Simulation summary

| formula | symmetry | case | experiment | theory | remark | result |
|---|---|---|---|---|---|---|
| orthorhombic ordered Hf₀.₅Zr₀.₅WMo | Imm2 | 6 GPa | - | r2SCAN | - | DOS within ~0.2 eV of EF 0.441 states/eV per atom |
| orthorhombic Pb₂SnTiS₆ | Pmm2 | - | - | r²SCAN+rVV10 | - | DOS within ~0.2 eV of EF 0.068 states/eV per atom |
| LiRhCuBi | F-43m | - | - | PBEsol | - | DOS within ~0.2 eV of EF 0.589 states/eV per atom; ⟨vF⟩ 5.292 10⁵ m/s |
| hexagonal Ru₃Si₂ | P6̄m2 | - | - | r2SCAN | - | DOS within ~0.2 eV of EF 0.933 states/eV per atom |
| B27 FeB | - | - | ordered moment = 1.1 μB (for Fe, 4 K, magnetisation) | PBEsol | - | DOS within ~0.2 eV of EF 0.791 states/eV per atom; spin polarization around the Fermi energy -70.67 %; largest atomic spin magnetic moment 1.259 μB |
| HfTiCN | R3m | - | - | LDA | - | DOS within ~0.2 eV of EF 0.293 states/eV per atom; ⟨vF⟩ 6.718 10⁵ m/s |
| trigonal CuCdO₂ | P3m1 | keeping the CuZnO₂ lattice | - | LDA | - | DOS within ~0.2 eV of EF 0.750 states/eV per atom; ⟨vF⟩ 1.777 10⁵ m/s |
| trigonal CdSiAsCl | P3m1 | - | - | LDA | doubtful | DOS within ~0.2 eV of EF 0.256 states/eV per atom |
| orthorhombic SrCoOSe | Cmcm | keeping the BaCoOSe lattice | - | PBEsol | - | DOS within ~0.2 eV of EF 0.545 states/eV per atom; spin polarization around the Fermi energy -72.18 %; largest atomic spin magnetic moment 2.293 μB |
| trigonal ZrPt₂Se₆ | P3̄m1 | -1% strain applied along the [11̄00] axis | - | LDA | - | DOS within ~0.2 eV of EF 0.158 states/eV per atom |
| ReCrS4 | P-6m2 | - | - | optB86b-vdW | - | DOS within ~0.2 eV of EF 0.663 states/eV per atom |
| Heusler Co₂MnGa | - | - | ordered moment = 3 μB (L21, for Mn) | LDA (VWN) | - | DOS within ~0.2 eV of EF 0.604 states/eV per atom; ⟨vF⟩ 1.853 10⁵ m/s; spin polarization around the Fermi energy 72.73 %; largest atomic spin magnetic moment 2.654 μB |